Simulation summary

Compound  Space group  Theory  V/N [Å³/atom]  lab value
strontium ruthenium silicide SrRuSi2  P21/m, monoclinic  GGA-PBEsol  18.9  -
KO3Br  R3m, rhombohedral  DFT-LDA  15.2  volume = 16.95 Å³/atom (diffraction)
BiI2Br  P1, triclinic  PET-OMAD-S+D3(BJ) (machine-learned potential)  36.0  -
Sr-Ir-In-Ga compound SrIrIn2Ga2  Pmma, orthorhombic  GGA-PBEsol  21.2  -
calcium cobalt antimonide CaCo2Sb2  I4/mmm, tetragonal  MACE-MPA-0 (machine-learned potential)  19.8  -
potassium thallium bromide K2TlBr3  Immm, orthorhombic  HSE  37.6  -
silver fluoride AgF2  Immm, orthorhombic  rev-vdW-DF2  14.6  AgF2 (Pbca): volume = 13.59 Å³/atom (diffraction)
NbW5Mo4  P4/mmm  MACE-MPA-0 (machine-learned potential)  16.1  -
indium arsenide InAs  P42/mnm, tetragonal  PET-OMat-S+D3(BJ) (machine-learned potential)  30.2  InAs (F-43m): volume = 27.79 Å³/atom (diffraction)
PtSi2  Fm-3m  MACE-MPA-0 (machine-learned potential)  16.4  -
manganese copper germanide MnCu2Ge  Cmcm, orthorhombic  GGA-PBEsol  12.4  -
cesium rubidium gold arsenide CsRb2Au3As2  R-3m, rhombohedral  r²SCAN  31.2  -